Measurements on undoped Sr2CrNbO6 (Fm-3m) find a band gap of 2.36 eV (diffuse reflectance). Calculations on a neutral O interstitial in Sr2CrNbO6 in C2/m (30-atom cell) with r2SCANh (remark: not the ground state) yield a computed widest band gap in the vicinity of the Fermi level of 2.802 eV, a computed energy of the lowest unoccupied state relative to the highest occupied state of 2.802 eV, a M_tot per cell of 9 Bohr magnetons and a largest local magnetic moment (spin contribution) of 2.518 Bohr magnetons.

With HSE06 hybrid DFT, we obtain for monoclinic GeIn2O7Si in No. 8 a computed widest band gap in the vicinity of the Fermi level of 4.289 eV and a computed energy of the lowest unoccupied state relative to the highest occupied state of 4.289 eV.

With HSE06 hybrid DFT, we obtain for Li_Zn (site 2 of 2) in monoclinic ordered Hg0.5Zn0.5Te in No. 3 (substituted fraction x = 1/6) a computed widest band gap in the vicinity of the Fermi level of 1.096 eV and a computed energy of the lowest unoccupied state relative to the highest occupied state of 0.000 eV.

Calculations on Ge_As in hexagonal Al2AsInP2 in No. 186 (substituted fraction x = 1/8) with DD-RSH-CAM (remark: doubtful) yield a computed widest band gap in the vicinity of the Fermi level of 0.688 eV, a M_tot per cell of 0.000 Bohr magnetons and a largest local magnetic moment (spin contribution) of 0.000 Bohr magnetons.

In the lab, undoped CaO6Sr2W (P21/c) shows an optical gap of 3.6 eV (at room temperature, from the onset of optical absorption). With HSE06 hybrid DFT, we obtain for Ba_Sr in monoclinic CaO6Sr2W in No. 14 (substituted fraction x = 1/8) a computed widest band gap in the vicinity of the Fermi level of 4.668 eV and a computed energy of the lowest unoccupied state relative to the highest occupied state of 4.668 eV.

Calculations on Vac_Br^{0} (site 2 of 3) in orthorhombic Br4GaNa in No. 62 (supercell of 24 atoms) with DD-RSH-CAM (remark: doubtful) yield a computed widest band gap in the vicinity of the Fermi level of 3.330 eV.

With HSE06 hybrid DFT, we obtain for a vanadium-for-zinc substitution in monoclinic ordered Hg0.6Zn0.4Te in No. 8 (substituted fraction x = 1/6) a computed widest band gap in the vicinity of the Fermi level of 0.498 eV, a computed energy of the lowest unoccupied state relative to the highest occupied state of 0.498 eV, a M_tot per cell of 3 Bohr magnetons and a largest local magnetic moment (spin contribution) of 2.717 Bohr magnetons.

With WC, we obtain for I_Se in monoclinic Cd2S3SeZn2 in No. 3 (substituted fraction x = 1/4) a computed widest band gap in the vicinity of the Fermi level of 1.054 eV and a computed energy of the lowest unoccupied state relative to the highest occupied state of 0.000 eV.

Experiment gives GeMgO3 (Pbca) an optical gap of 5.68 eV (polycrystal, 295 K, diffuse reflectance). Calculations on ilmenite-type GeMgO3 in No. 148 with HSE06 hybrid DFT yield a computed widest band gap in the vicinity of the Fermi level of 6.005 eV and a computed energy of the lowest unoccupied state relative to the highest occupied state of 6.005 eV.

When LiO3Ta (R3c) is measured, the band gap is 4.7 eV. With B1WC, we obtain for ferroelectric LiO3Ta in No. 161 a computed widest band gap in the vicinity of the Fermi level of 5.224 eV and a computed energy of the lowest unoccupied state relative to the highest occupied state of 5.224 eV.

With HSE06 hybrid DFT, we obtain for As substituting for Te in Cd2Zn2Se3Te in C2 (1 in 4) a computed widest band gap in the vicinity of the Fermi level of 1.541 eV and a computed energy of the lowest unoccupied state relative to the highest occupied state of 0.000 eV.

Calculations on Cs substituting for Rb (site 1 of 3) in Rb3KAu2Sb2 in Pm (1 in 12) with B3LYP yield a computed widest band gap in the vicinity of the Fermi level of 2.016 eV and a computed energy of the lowest unoccupied state relative to the highest occupied state of 2.016 eV.